Simulation summary

Q: What does HSE06@PBE give for an isolated sheet of WMoS2Se2 [#8] (2 monolayers)?
A: The theoretical minimum direct energy gap is 1.864 eV.
Experiment gives WMoS2Se2 (alloy, P63/mmc) an optical gap of 1.74 eV (nanostructure, UV-Vis absorbance).

Q: What does SevenNet-l3i5 (machine-learned potential) give for SnGe2Te2Se [P1]?
A: The formation energy from the elements is -0.20 eV per atom.

Q: What does GGA-PBEsol give for the (0001) surface of praseodymium oxide (Pr2O3) [#164] (d_slab = 5.9 Å) (remark: doubtful)?
A: The density of electronic states g(E) within roughly 0.2 eV on either side of the Fermi level is 3.684 states/eV per atom.

Task: estimate the r²SCAN result for a substitutional Bi impurity at the Si site (next to 1 Si and 3 Sn) in SnGe7Si4 [#156] (on 1 of 12 sublattice sites).
Answer: a 4.020 angstrom, lattice parameter c 19.95 angstrom, mean distance between the dopant and its 4 nearest neighbours 2.778 angstrom and relative variation of the volume per atom 2.315 %

Q: What does GGA-PBEsol give for a neutral Al vacancy (site 2 of 3) in InAl3O6 [R3] (40-atom cell, from the pure elements)?
A: The formation energy E_f is 12.02 eV.

Q: What does HSE06@PBE give for Sn substituting for Zr in cubic BaZrO3 [Pm-3m] (1 in 8)?
A: The theoretical width of the largest electronic gap close to E_F is 5.171 eV and the theoretical electronic gap between occupied and empty levels is 5.171 eV.
Experimentally, undoped BaZrO3 (cubic perovskite, Pm-3m) has a band gap of 5.3 eV.

Q: What does PET-OMAD-S (machine-learned potential) give for bismuth arsenide (BiAs) [#160]?
A: The V/N is 27.4 Å³/atom.

Q: What does rev-vdW-DF2 give for a substitutional As impurity at the Se site in lead selenide (PbSe) [#63] (on 1 of 12 sublattice sites) (remark: doubtful)?
A: The net spin magnetic moment per cell is 0.233 μ_B and the maximum local spin moment is 0.043 μ_B.

Q: What does GGA-PBEsol give for the ordered AlP0.4As0.6(010) surface [#8] (d_slab = 5.9 Å)?
A: The mean nearest-neighbour distance is 2.381 angstrom, the distance between the top and bottom atomic planes of the slab is 4.479 angstrom and the minimum interatomic distance is 2.329 angstrom.

Q: What does r²SCAN give for the (0001) surface of hcp Ag [P63/mmc] (11.8 Å film)?
A: The electron work function is 4.51 eV.
Experimentally, Ag (Fm-3m) has a work function of 4.26 eV (flagged relatively uncertain, photoemission).

Q: What does LDA give for Be substituting for Ga (site 3 of 6) in Ga6PAs5 [P3m1] (1 in 18)?
A: The a is 3.925 angstrom, the lattice parameter c is 19.15 angstrom, the mean distance between the dopant and its 4 nearest neighbours is 2.225 angstrom and the relative variation of the volume per atom is -1.667 %.

Task: estimate the GGA-PBE result for a substitutional Ga impurity at the Al site (next to 6 Al, 2 Co, 2 Rh and 4 Ru) in Ru-Rh-Co-Al compound Ru4RhCoAl6 [#99] (8.33% Ga substitution) (remark: doubtful).
Answer: density of electronic states g(E) within roughly 0.4 eV on either side of the Fermi level 0.537 states/eV per atom

Task: estimate the GGA-PBEsol result for the B2 RhAl(110) surface [#221] (d_slab = 12.7 Å).
Answer: electron work function 4.97 eV

Q: What does PBE+D3(BJ) give for F substituting for O in PbSiO3 [Pm-3m] (1 in 24) (remark: doubtful: it includes the strain energy of another functional's geometry)?
A: The energy of substitution is 0.71 eV.

Q: What does MS2 give for a substitutional Si impurity at the Ga site in ordered In0.5Ga0.5S [#186] (12.5% Si doping, +1.5% biaxial strain in the (0001) plane)?
A: The theoretical width of the largest electronic gap close to E_F is 0.776 eV and the theoretical electronic gap between occupied and empty levels is 0.000 eV.

Q: What does PET-OMAD-S (machine-learned potential) give for rock-salt ScN?
A: The V/N is 11.1 Å³/atom.
Experiment gives it a volume of 10.94 Å³/atom (diffraction).